Computed values

Formula & Symmetry & System & Functional & Remark & Result & measured \\
\hline
Mg₃Ni₂In₂(10-11) slab & R-3m, no. 166 & 11.5-Å-thick slab & r2SCAN & doubtful: the cells may differ in a second way, such as a distortion that only some of them made, so their differences needn't come from the stated change & surface energy 0.98 J/m² & - \\
RbCdInCl₆ & P312, no. 149 & neutral Cl self-interstitial (Clᵢ), supercell of 27 atoms & r2SCAN & - & net spin magnetisation per cell 1 μB; highest spin moment of any atom 0.623 μB & - \\
Ti₁₂AgIn₃ & P4/mmm, no. 123 & - & r2SCAN & - & lattice parameter a 4.134 angstrom; lattice parameter c 16.54 angstrom & - \\
L12 PtCu₃ & - & Pb substituting for Cu (Pb_Cu), site fraction 1/24 & PET-OMAD-S (machine-learned potential) & - & energy of substitution 0.70 eV & - \\
CrRh2Te4 & C2/m & (110) surface, 7.5 Å film & PBEsol & - & E_vac − EF 4.79 eV & - \\
Ta10IrPd & P-1 & - & SevenNet-0 (machine-learned potential) & - & arithmetic mean of the Voigt and Reuss shear moduli 24.69 GPa; Young's modulus E in the Hill approximation 71.21 GPa; highest phonon frequency at q = 0 for the cell used in the calculation 144.0 1/cm; energy of mixing ΔE_mix (reference states: Ta₅Pd and Ta₅Ir, both in space group C2/m) -0.381 meV/atom; ν_VRH 0.442; longitudinal wave velocity of the polycrystalline aggregate 3.806 km/s & - \\
AsSb₄P & Cm, no. 8 & - & LDA & doubtful: it includes the strain energy of another functional's geometry & energy of mixing ΔE_mix (reference states: AsP₅ and AsSb₅, both in space group Cm) 11.73 meV/atom & - \\
Y₂Ge & P31m, no. 157 & Al substituting for Ge (Al_Ge) (site 2 of 2), site fraction 1/9 & MS-PBEl & doubtful: it includes the strain energy of another functional's geometry & energy of substitution 1.23 eV & - \\
t-ZrO₂ & - & Ir substituting for Zr (Ir_Zr), site fraction 1/16 & vdW-DF-C09 & - & net spin magnetisation per cell 1 μB; highest spin moment of any atom 0.643 μB & - \\
Mn2Fe3Ni2 & C2/m & - & HSE06 & not the ground state & N(E) within ~0.2 eV of EF 0.273 states/eV per atom; near-EF spin polarization -25.58 %; highest spin moment of any atom 3.563 μB & - \\
Rb2CaZnF6 & Fm-3m & neutral F interstitial, 40-atom cell & r2SCAN & - & net spin magnetisation per cell 1 μB; highest spin moment of any atom 0.507 μB & - \\
Mg₂Au₃Cu(010) slab & Cmmm, no. 65 & 6.7-Å-thick slab & PBEsol & - & surface energy 1.05 J/m² & - \\
Ti₂NbTa₂C₅ & R-3m, no. 166 & Mg substituting for Ti (Mg_Ti), site fraction 1/8 & PBEsol & - & N(E) within ~0.4 eV of EF 0.281 states/eV per atom & - \\
Hf₄RhIn(110) slab & P4/mmm, no. 123 & 6.8-Å-thick slab & PET-OMat-S (machine-learned potential) & - & surface energy 1.60 J/m² & - \\
Hg3PI3 & Pm & Cd substituting for Hg (2-fold site), 1 in 12 & B3PW91 & - & theoretical largest gap near EF 1.989 eV; theoretical energy separation between the highest filled and lowest empty states 1.989 eV & - \\
HfPdNiAl & P6₃mc, no. 186 & - & PBEsol & - & N(E) within ~0.2 eV of EF 0.591 states/eV per atom; arithmetic mean of the Voigt and Reuss shear moduli 62.94 GPa; Young's modulus E in the Hill approximation 167.8 GPa; elastic stiffness constant C11 256.0 GPa; elastic stiffness constant C12 132.7 GPa; elastic stiffness constant C13 116.4 GPa & - \\
KGaCr₂O₈ & C2/m, no. 12 & neutral K self-interstitial (Kᵢ), supercell of 36 atoms & mTASK & - & net spin magnetisation per cell 1 μB; highest spin moment of any atom 0.464 μB & - \\
fergusonite LaNbO₄ & - & Pd substituting for Nb (Pd_Nb), site fraction 1/4 & optB86b-vdW & - & theoretical largest gap near EF 1.271 eV; theoretical energy separation between the highest filled and lowest empty states 0.236 eV & LaNbO4 (C2/c): optical gap = 4.35 eV (from a fit that allows for excitons, at an unstated temperature, by diffuse reflectance, on a powder) \\
BaCuBSe₃(100) slab & C2/m, no. 12 & 15.4-Å-thick slab & SevenNet-l3i5 (machine-learned potential) & - & surface energy 0.24 J/m² & - \\
B-Ta2O5 & C2/c & In substituting for Ta, 1 in 8 & MS1 & doubtful: it includes the strain energy of another functional's geometry & energy of substitution 8.21 eV & - \\
AuSe₆Br₂ & P-1, no. 2 & I substituting for Br (I_Br), site fraction 1/6 & PET-OMAD-S (machine-learned potential) & doubtful: it includes the strain energy of another functional's geometry & energy of substitution 0.14 eV & - \\
AgGaO2 & Pna21 & Cd substituting for Ga, 1 in 8 & PBEsol & doubtful & energy of substitution 3.39 eV & - \\
Sc3RuGa2AlZn2 & Amm2 & - & r2SCAN & - & avg. distance from Zn to its 6 NNs 2.629 angstrom & - \\
MgCd2Hg2Te5 & Imm2 & (010) surface, 4.6 Å film & r2SCAN & - & IP 5.51 eV & - \\